First-principles data

According to DFT (r2SCAN), a neutral Cd vacancy defect (Vac(Cd)) (site 4 of 5) in monoclinic Pb3Cd5S6Te2 (#8) (32-atom cell, from the pure elements) has a formation energy of 1.72 eV. According to hybrid DFT (HSE06), a neutral Sb-on-P antisite (Sb(P)) in trigonal Ga6PAs2Sb3 (#156) (48-atom cell) has a calculated E_gap (HOMO-LUMO) of 0.144 eV. According to SevenNet-0 (machine-learned potential), tetragonal K2InGaTe4 (#82) has a formation enthalpy of -0.69 eV per atom. At the DD-r²SCANH level, monoclinic Sc2Ga3AlN6 (#12) shows a calculated maximum gap around the Fermi energy of 3.077 eV and a calculated E_gap (HOMO-LUMO) of 3.077 eV. At the SevenNet-0+D3(BJ) (machine-learned potential) level, a neutral Rb vacancy in Rb2NaRhBr6 (P-3m1) (30-atom cell, from the pure elements) shows a formation energy of 3.90 eV. According to PET-OMat-S (machine-learned potential), monoclinic Y4HfC3N2 (#8) has a formation enthalpy of -0.86 eV per atom. According to TASK, Ba2ZrMnO6 (Fm-3m) (remark: not the ground state) has a calculated E_g of 1.69 eV. According to hybrid DFT (HSE06), the (001) surface of Pb3S2Se (Immm) (12.7 Å film) has an IP of 4.80 eV. According to BLYP, CaMg5Se6 (P31m) has an electron band mass of 0.22 m_e. According to GLLB-SC, orthorhombic Sn3Si3N8 (#44) has an electron band mass of 0.26 m_e. At the DFT-LDA level, orthorhombic CoRh3Cu4Al8 (#44) shows an average DOS within approximately ±0.4 eV of the Fermi level of 0.130 states/eV per atom. According to DFT (r2SCAN), a (110) film of Ti2NbCo (about 8 Å thick (on the ordered crystal's own axes)) has an E_vac − E_F of 4.17 eV. At the N12-SX level, Na2CdTiO4 (I-4) shows a calculated E_g of 4.50 eV. According to hybrid DFT (HSE06), Hf substituting for Ti in Ti2Mo (I4/mmm) (1 in 18) has a substitutional energy of -0.07 eV. At the SCAN+rVV10 level, a Ba substitutional on Na (Ba(Na)) in rhombohedral sodium hexafluorobismuthate (#148) (1 in 4) (remark: doubtful: it includes the strain energy of another functional's geometry) shows a substitutional energy of -3.86 eV. At the DFT (PBEsol) level, monoclinic Nb2Te3 (010) (#12) (5.5 Å film) shows a calculated E_g of 0.00 eV. At the MS0 level, the neutral S self-interstitial (S(i)) in monoclinic In6Se3S2 (#12) (33-atom cell, from the pure elements) (remark: doubtful: it includes the strain energy of another functional's geometry) shows a formation energy of -0.14 eV. According to r²SCAN0, monoclinic CsRb2Au3As2 (#12) has a photon energy at which the absorption coefficient reaches 10 μm⁻¹ of 3.056 eV, a reflectance (589 nm) of 24.52 %, a refractive index at 589 nm of 2.961, an optical constant k at λ = 589 nm of 0.000, a refractive index at 193 nm of 1.358 and an optical constant k at λ = 193 nm of 1.592. At the DFT (r2SCAN) level, a neutral O vacancy defect (Vac(O)) in monoclinic LaAg2O4 (#15) (28-atom cell, from the pure elements) (remark: doubtful: it includes the strain energy of another functional's geometry) shows a formation energy of 1.02 eV. At the BEEF-vdW level, orthorhombic Zr5C4N (001) (#71) (16.4 Å film) shows an average DOS within approximately ±0.2 eV of the Fermi level of 0.316 states/eV per atom. At the r²SCAN+rVV10 level, rhombohedral dizirconium carbide (11-20) (#166) (6.6 Å film) shows an average DOS within approximately ±0.2 eV of the Fermi level of 0.898 states/eV per atom. At the OFR2 level, monoclinic Sc2Hf2N3 (#12) (remark: doubtful: it includes the strain energy of another functional's geometry) shows a formation enthalpy of -1.85 eV per atom. According to OFR2, a neutral As-on-Ca antisite (As(Ca)) (10-fold site) in triclinic Ca2Zn2As3 (#2) (28-atom cell, from the pure elements) (remark: doubtful: it includes the strain energy of another functional's geometry) has a formation energy of 4.13 eV. According to MACE-MPA-0 (machine-learned potential), tetragonal Cd2Zn3S4Se (#119) has a shear modulus (VRH average) of 23.69 GPa, a VRH Young's modulus of 62.57 GPa, a c11 of 97.10 GPa, a c12 of 27.67 GPa, a c13 of 48.84 GPa and a c33 of 79.06 GPa. According to optB86b-vdW, La substituting for Th in K2SrThSe4 (P2/m) (1 in 4) (remark: doubtful: it includes the strain energy of another functional's geometry) has a substitutional energy of 1.07 eV. At the SOGGA level, hexagonal iridium monoboride (#187) shows an average volume per atom of 10.6 Å^3/atom. At the SOGGA level, SrCu3Ge2 (P63/mmc) shows an average DOS within approximately ±0.4 eV of the Fermi level of 0.391 states/eV per atom. According to optPBE-vdW, a neutral Si vacancy defect (Vac(Si)) in tetragonal Ti5GaSi2 (#140) (32-atom cell) has an average DOS within approximately ±0.4 eV of the Fermi level of 1.191 states/eV per atom. According to DFT (PBEsol), rhombohedral silica (#155) has an average volume per atom of 16.1 Å^3/atom. In experiments on SiO2 (P3221), the volume is 13.03 Å³/atom (diffraction). At the DFT (r2SCAN) level, a Cd substitutional on Ag (Cd(Ag)) in rhombohedral Mg4PdAg2 (#166) (1 in 8) shows a substitutional energy of 0.15 eV. According to vdW-DF3-opt1, monoclinic La2PdGe2 (010) (#12) (8.8 Å film) has an E_vac − E_F of 3.38 eV. At the PET-MAD-S 1.6 (machine-learned potential) level, a neutral Ti vacancy defect (Vac(Ti)) (site 2 of 2) in tetragonal Ti4Pd5Zn (#123) (40-atom cell, from the pure elements) shows a formation energy of 1.75 eV.